Simulation summary

Formula & Space group & System & Functional & Remark & Volume per atom [A^3/atom] & observed \\
\hline
CaH2Se2 & P-3m1 & - & r²SCAN+rVV10 & - & 21.7 & - \\
Al2NiCo & Pmma, orthorhombic & - & PET-OMat-S (machine-learned potential) & - & 11.8 & - \\
SrY2S3 & P-3m1 & started as P-3m1 (form 1) & PET-OMat-S (machine-learned potential) & - & 23.0 & - \\
RhIrTa6 & Pm-3, cubic & - & MACE-MPA-0 (machine-learned potential) & - & 17.0 & - \\
CrLaH6 & R-3m, rhombohedral & - & GGA-PBEsol & not the ground state & 9.0 & - \\
SnAl2MgO6 & P-3m1, trigonal & at 3 GPa & r²SCAN+D3(BJ) & - & 10.6 & - \\
AlIr6Zn5 & Immm, orthorhombic & uniaxial [100] strain of -2% & SevenNet-0 (machine-learned potential) & - & 13.9 & - \\
PbZnCu2S2Se2 & Fmm2, orthorhombic & - & HSE06 & - & 22.4 & - \\
MnNi5Fe2 & I4/mmm & - & PET-OMat-S (machine-learned potential) & - & 11.2 & - \\
Rb2ZnGeSe4 & P4/nbm & - & SevenNet-0 (machine-learned potential) & - & 29.8 & - \\
In2Au5Cu & Pmm2, orthorhombic & - & MACE-MPA-0 (machine-learned potential) & - & 18.3 & - \\
IrTi3 & P4/mmm, tetragonal & - & r²SCAN+D3(BJ)-ATM & - & 15.3 & IrTi3 (Pm-3n): volume 15.64 Å³/atom (diffraction) \\
Pb2STe & R3m & -0.5% biaxial strain in the (0001) plane & SevenNet-l3i5 (machine-learned potential) & - & 30.9 & - \\
ordered TiP0.5Sb0.5 & P6_3/mmc, hexagonal & - & LDA & - & 17.0 & - \\
Sc2CoGaGe & C2/m & -4.5% uniaxial strain along [100] & GGA-PBEsol & - & 16.4 & - \\
ordered Si0.5Ge0.5S2 & P1, triclinic & - & GGA-PBEsol & - & 22.5 & - \\
Al8Ni4AgCo & P2/m, monoclinic & - & MACE-MPA-0 (machine-learned potential) & - & 13.8 & - \\
Mg2SnF6 & P-62m, hexagonal & - & GGA-PBEsol & - & 13.5 & - \\
C20H16Br4InS8Se8 & P-1, triclinic & at 1 GPa & r²SCAN+D3(BJ) & - & 15.0 & - \\
ordered Cs0.5Na2.5As & Immm, orthorhombic & - & BEEF-vdW & - & 34.3 & - \\
MoSiO2 & P3m1, trigonal & at 2 GPa & rev-vdW-DF2 & - & 11.3 & - \\
Y2LaCaTe4 & P2/m, monoclinic & uniaxial [001] strain of +0.8% & PET-OMAD-S (machine-learned potential) & - & 29.7 & - \\
PdPt2LaCa2Ge3 & Amm2, orthorhombic & - & PET-OMat-S (machine-learned potential) & - & 20.7 & - \\
lapieite (NiCuSbS3) & - & +1% isotropic strain within the (001) plane & GGA-PBEsol & - & 18.0 & - \\
CoRuV6 & Pm-3, cubic & - & GGA-PBEsol & - & 12.6 & - \\
Pd5Hf & Cmmm, orthorhombic & - & r²SCAN & - & 15.6 & - \\
HfTi2S6 & P-31m & - & r²SCAN+D3(BJ) & - & 20.1 & - \\
C6H12N2O4 & P-1, triclinic & at 1 GPa & r²SCAN+D3(BJ) & - & 7.6 & C6H12N2O4 (P-1) at ambient pressure: volume 8.17 Å³/atom (120 K, diffraction) \\
ordered W0.25Mo0.75STe & P-6m2, hexagonal & - & rev-vdW-DF2 & - & 21.3 & - \\
V2Ru3Ir3 & R-3m & - & HSE06 & - & 13.4 & - \\
In3Ag7 & C2/m, monoclinic & - & SevenNet-0 (machine-learned potential) & - & 19.4 & - \\
γ′-tetracobalt nitride & - & at 12 GPa & r²SCAN & - & 9.7 & - \\